First-principles data

When WSeS (P3m1) is measured, the optical gap is 1.89 eV (film, 1 layer, 4 K, reflectance contrast and photoluminescence).
Q: What does GW (G0W0@r²SCAN) give for WSeS (Pnma, orthorhombic) (start: r²SCAN)?
A: The calculated bandgap energy is 1.78 eV.

Task: estimate the HSEsol result for Cl32Cs15I16LiPd8 (No. 8).
Answer: calculated bandgap energy 1.97 eV

Q: What does r²SCAN give for ScTa<sub>3</sub>N<sub>4</sub> (P-3m1, trigonal)?
A: The calculated bandgap energy is 0.00 eV.

Task: estimate the HSE06 result for RaSr<sub>2</sub>Ge<sub>2</sub>Si<sub>2</sub>Se (I4cm, tetragonal).
Answer: calculated bandgap energy 1.21 eV

Task: estimate the HSE06 result for Zn2PBr (I-42d).
Answer: calculated bandgap energy 2.74 eV

In experiments on CaTl3 (Pm-3m), the band gap is 0 eV (a metal, no gap).
Task: estimate the PBEsol result for CaTl<sub>3</sub> (Pm-3m, cubic).
Answer: calculated bandgap energy 0.00 eV

Measurements on Ga2S3 (Cc) find a band gap of 3.2 eV.
Task: estimate the HSEsol result for Ga<sub>2</sub>S<sub>3</sub> (P4<sub>2</sub>nm, tetragonal).
Answer: calculated bandgap energy 3.33 eV

Task: estimate the HSE06 result for Sm<sub>3</sub>InS<sub>6</sub> (Pnnm, orthorhombic) (remark: 4f levels left out).
Answer: calculated bandgap energy 1.62 eV

Q: What does HSE06 give for RbSr<sub>2</sub>IO<sub>6</sub> (R-3, rhombohedral)?
A: The calculated bandgap energy is 4.56 eV.

Q: What does HSE06 give for CuAu<sub>7</sub>(SeO<sub>3</sub>)<sub>8</sub> (P-1, triclinic)?
A: The calculated bandgap energy is 1.76 eV.

Task: estimate the HSE06 result for NaHoGe<sub>2</sub>Te<sub>4</sub> (P2<sub>1</sub>/m, monoclinic) (remark: 4f levels left out).
Answer: calculated bandgap energy 1.20 eV

Experiment gives CdO (Fm-3m) an optical gap of 2.1 eV (mostly optical gaps, may exceed electronic gap).
Task: estimate the HSE06 result for zinc-blende CdO.
Answer: calculated bandgap energy 0.99 eV

Q: What does r²SCAN give for KZr<sub>8</sub>Ga<sub>2</sub>Si<sub>4</sub>As<sub>2</sub> (Cmmm, orthorhombic)?
A: The calculated bandgap energy is 0.00 eV.

Q: What does r²SCAN give for Lu<sub>3</sub>ScO<sub>6</sub> (C2/m, monoclinic)?
A: The calculated bandgap energy is 3.90 eV.

Q: What does r²SCAN give for AlPaBr4Cl3F (P1)?
A: The calculated bandgap energy is 2.19 eV.

When Ba2In2Si3O10S (orthorhombic) is measured, the band gap is 4.64 eV.
Task: estimate the HSE06 result for Ba2In2Si3O10S (Pca21).
Answer: calculated bandgap energy 4.45 eV

Q: What does r²SCAN give for Ba<sub>8</sub>Zr<sub>3</sub>Sb<sub>4</sub>O<sub>24</sub> (Pm-3m, cubic)?
A: The calculated bandgap energy is 3.63 eV.

Q: What does PBEsol give for Lu<sub>4</sub>Sc<sub>11</sub>O<sub>21</sub> (P-1, triclinic)?
A: The calculated bandgap energy is 0.00 eV.

Q: What does HSE06 give for Ga2SeS2 (Cmc21)?
A: The calculated bandgap energy is 2.14 eV.

Task: estimate the HSE06 result for CuAlSi<sub>2</sub>P<sub>4</sub> (I-4, tetragonal).
Answer: calculated bandgap energy 1.63 eV

Q: What does r²SCAN+rVV10 give for PdAuSe<sub>4</sub> (P2/m, monoclinic)?
A: The calculated bandgap energy is 0.00 eV.

As measured, Zn2SiO4 (willemite, R-3) has a band gap of 5.4 eV.
Q: What does HSE06 give for Zn<sub>2</sub>SiO<sub>4</sub>-IV?
A: The calculated bandgap energy is 4.61 eV.

Task: estimate the r²SCAN result for ThRu<sub>2</sub>Si<sub>2</sub> (Fddd, orthorhombic).
Answer: calculated bandgap energy 0.00 eV

Task: estimate the r²SCAN result for TiMnGe (P-62m, hexagonal).
Answer: calculated bandgap energy 0.00 eV